tungsten titanium iridium oxide WTi2IrO8 (space group Cmm2, orthorhombic)
functional: r2SCAN
cell volume per atom: 11 A^3/atom

titanium manganese telluride TiMnTe4 (space group C2/m, monoclinic)
functional: PBEsol+DMFT
largest persistent d-electron local moment in the paramagnet: 3.392 Bohr magnetons
maximum instantaneous local moment of a d shell: 3.577 Bohr magnetons

strontium zirconium selenide Sr3Zr2Se7 (space group I4/mmm, tetragonal)
functional: r2SCAN
E_form: -1.8 eV/atom

Si3Ge4 (space group C2/m, monoclinic), pressurized to 2 GPa
functional: GFN1-xTB (tight binding)
harmonic mean of the directional hole effective masses: 0.170 m0

tungsten aluminum molybdenum carbide WAl2Mo2C5 (space group R3m, rhombohedral)
functional: GAM
remark: doubtful: it includes the strain energy of another functional's geometry
E_form: 0.8 eV/atom

Ag2BiAsSe4 (space group Imma)
functional: PET-MAD-S 1.6 (machine-learned potential)
E_form: -0.2 eV/atom

LaFe2Zn2C (space group P4/mmm)
functional: r²SCAN+rVV10
remark: doubtful: the run may have ended in a false, metastable or unconverged electronic or spin state
magnetization M: 0.7 Bohr magnetons per atom

cobalt silver gold antimonide Co3AgAu2Sb6 (space group R-3, rhombohedral)
functional: HSE06
calculated VBM–CBM gap: 0.0 eV

WOBr2I2 (space group P-1, triclinic), P-1 configuration, 71% heteroatomic pairs
functional: rev-vdW-DF2
E_form: -1.0 eV/atom

ordered Al2CS0.5Se0.5 (space group I-4, tetragonal)
functional: optB88-vdW
electron effective mass m*: 0.32 m0

Au2Cu3NiIn2 (space group Amm2)
functional: PBEsol
remark: without LO-TO splitting
highest phonon wavenumber at q = 0 (without LO–TO splitting): 204 cm-1

BaZrO3 (barium zirconium oxide) (space group P21/m, monoclinic)
functional: HSE06
calculated E_g^dir: 5.045 eV
experiment: BaZrO3 (cubic perovskite, Pm-3m): smallest direct gap 5.3 eV (Γ-Γ)

Ba2SrY3Ag3Sn3 (space group Imm2, orthorhombic), under biaxial strain of -2% in the (100) plane
functional: SevenNet-l3i5 (machine-learned potential)
energy difference ΔE with respect to the unstrained lattice: 3.462 meV/atom
mean in-plane stress (negative in compression): -1.089 GPa

intermetallic SrIn (space group Pm-3m, cubic)
functional: r2SCAN
cell volume per atom: 33 A^3/atom

intermetallic Mn4Fe4Co (space group I4/mmm, tetragonal)
functional: MS-PBEl
DOS within ~0.2 eV of E_F: 0.712 states/eV per atom
near-E_F spin polarization: 25.41 %
maximum site-projected spin moment: 2.114 Bohr magnetons

ordered Sr0.5Ca0.5P2 (space group C2, monoclinic), pressurized to 3 GPa
functional: r2SCAN
calculated VBM–CBM gap: 0.0 eV

Cd5OS4 (space group I-4m2)
functional: PBEsol
calculated E_g^dir: 0.637 eV

FeCoNi6 (space group Cmcm), +1% biaxial strain in the (010) plane
functional: PBEsol
unit-cell edge length a: 4.967 Å
cell length b: 13.75 Å
lattice parameter c: 4.965 Å
density: 9.149 g/cm^3
average nearest-neighbor distance ⟨d_NN⟩: 2.442 Å
minimum first-shell distance around Ni: 2.437 Å

ordered AlZrSe1.5S1.5 (space group Pm, monoclinic), cell parameters taken from Sc2Zr2Se3S3
functional: r2SCAN
elastic Debye temperature θ_D: 297.4 K

ordered SrAgP0.5Sb0.5 (space group P-6m2, hexagonal)
functional: r2SCAN
unit-cell edge length a: 4.614 Å
lattice parameter c: 8.483 Å
density: 5.772 g/cm^3
average nearest-neighbor distance ⟨d_NN⟩: 2.890 Å
minimum first-shell distance around P: 2.664 Å
longest P–neighbour distance in the first coordination sphere: 2.664 Å

Hf4BP3 (space group Pm-3m, cubic), pressurized to 6 GPa
functional: PBEsol+SOC
calculated VBM–CBM gap: 0.0 eV

sodium copper vanadium sulfide NaCu2VS4 (space group P-42m, tetragonal)
functional: vdW-DF3-opt1
electron effective mass m*: 2.96 m0

stannite Cu2HgSnSe4, under biaxial strain of -2% in the (001) plane
functional: r2SCAN
reflectance R at λ = 589 nm: 28.91 %
index of refraction n for 589 nm light: 2.834
extinction coefficient κ (λ = 589 nm): 1.116
index of refraction n for 193 nm light: 1.978
extinction coefficient κ (λ = 193 nm): 1.777

strontium lead titanium oxide Sr3PbTi2O9 (space group P-3m1, trigonal)
functional: LDA (VWN)
calculated VBM–CBM gap: 2.3 eV

PtNi4 (space group I4/m), +1.6% biaxial strain in the (001) plane
functional: PBEsol
cell volume per atom: 12 A^3/atom

Ba2Cu2AsSbF2 (space group P4mm, tetragonal), under biaxial strain of +2.4% in the (001) plane
functional: HSE06
calculated VBM–CBM gap: 0.0 eV

C8H10N14O4 (space group P-1, triclinic), under biaxial strain of +2% in the (001) plane
functional: rVV10
cell volume per atom: 10 A^3/atom
experiment: unstrained C8H10N14O4 (P-1): volume 9.96 Å³/atom (150 K, diffraction)

cubic Laves phase uranium dialuminide
functional: PBEsol
lowest zone-centre optic mode frequency (negative when imaginary): 25.01 cm-1

Hf3Mo2C3N2 (space group I4/mmm, tetragonal)
functional: SevenNet-0 (machine-learned potential)
lowest zone-centre optic mode frequency (negative when imaginary): 41.47 cm-1

lithium cadmium aluminum telluride LiCdAlTe3 (space group Cm, monoclinic)
functional: r2SCAN
cell volume per atom: 32 A^3/atom

intermetallic W4ReMo3Sn4 (space group Amm2, orthorhombic)
functional: r²SCAN+SOC
DOS within ~0.4 eV of E_F: 0.397 states/eV per atom

Ag2CaCl4 (space group C2/m)
functional: GFN1-xTB (tight binding)
remark: doubtful: it relaxed to a cell whose proportions differ from the given one's by over 8%
K_0: 26 GPa